Q: What does HSE06@PBE give for ordered MgSi0.25Ge0.75N2 in P1?
A: The calculated band-gap energy is 4.54 eV.

Q: What does HSE06 give for Ti4LaPbSrNaO12 in P-42m?
A: The calculated band-gap energy is 2.90 eV.

Q: What does HSE06@PBE give for ordered SrHf0.5Zr0.5O3 in R3m?
A: The calculated band-gap energy is 5.40 eV.

In experiments on In2O3 (Ia-3), the optical gap is 3.75 eV (undoped).
Q: What does HSE06@PBE give for In2O3 (indium oxide) in C2/m?
A: The calculated band-gap energy is 2.45 eV.

Q: What does PBEsol give for the In3PSb2(010) surface in Imm2 (6.7 Å thick)?
A: The calculated band-gap energy is 0.26 eV.

In the lab, bulk SiC (8-layer polytype, P63mc) shows a band gap of 2.8 eV (optical).
Q: What does optB86b-vdW give for the (100) surface of SiC (silicon carbide) in Ama2 (4.3 Å thick)?
A: The calculated band-gap energy is 0.00 eV.

Q: What does HSE06@PBE give for the scheelite-type zirconium germanate(001) surface (10.5 Å thick)?
A: The calculated band-gap energy is 5.85 eV.

Measurements on bulk SnS2 (4-layer polytype, P63mc) find a band gap of 2.22 eV (optical absorption).
Task: estimate the LDA result for a 2D slab of 4H-tin disulfide (2-layer slab).
Answer: calculated band-gap energy 1.28 eV